Computed values

[HSE] Cu2F3NaS2Si [P-4]: calculated band gap E_g = 2.14 eV
[r2SCAN+rVV10] WSe2 [P-6m2], (10-13) surface (remark: may be polar): γ_surf = 1.19 J m⁻²
[r²SCAN] Sc2Mo3O12 [Pbcn]: average volume per atom = 18.2 Å³ per atom
[r²SCAN] Zr2N [P42/mnm]: volumetric mass density = 6.74 g cm⁻³, atomization energy per atom = 6.77 eV atom⁻¹, N(E_F) = 0.435 per eV per atom
[HSEsol] cubic BaO3Zr [Pm-3m]: static dielectric constant ε_0 = 51.3; vs experimental value: static permittivity 36 (cubic perovskite, ceramic, 300 K, dielectric spectroscopy)
[DFT-LDA] BaAgP3 [R-3m], (10-11) surface: work function = 4.26 eV
[r²SCAN] rock-salt HfC [Fm-3m]: heat of formation = -1.09 eV atom⁻¹; vs experimental value: formation enthalpy -226 kJ/mol (298 K)
[r²SCAN] half-Heusler HfIrSb (1 1 1) [F-43m] (remark: may be polar): γ_surf = 1.83 J m⁻²
[r²SCAN] GaLiO6Ti2 [Cm]: modulus of rigidity = 49 GPa, modulus of elasticity = 133 GPa
[HSE] Cu4S8Si5 [I-4m2]: calculated smallest valence-to-conduction band separation at the same k-point = 2.26 eV, volumetric mass density = 3.38 g cm⁻³, energy above the lowest-energy combination of other phases = 104 meV/atom
[HSE] BiTe6Tl9 [I4/m]: calculated smallest valence-to-conduction band separation at the same k-point = 0.89 eV
[HSE] CsHgInSe3 [C2/c]: calculated band gap E_g = 1.87 eV
[r2SCAN+rVV10] InNaSb2 [P21]: average volume per atom = 32.4 Å³ per atom
[HSE] Bi3NbO7 [C2221]: calculated band gap E_g = 3.09 eV
[r²SCAN] CsWO3 [Pm-3m]: heat of formation = -1.99 eV atom⁻¹
[DFT-LDA] OsCu5AgBe3 [P4mm]: modulus of rigidity = 69 GPa, modulus of elasticity = 184 GPa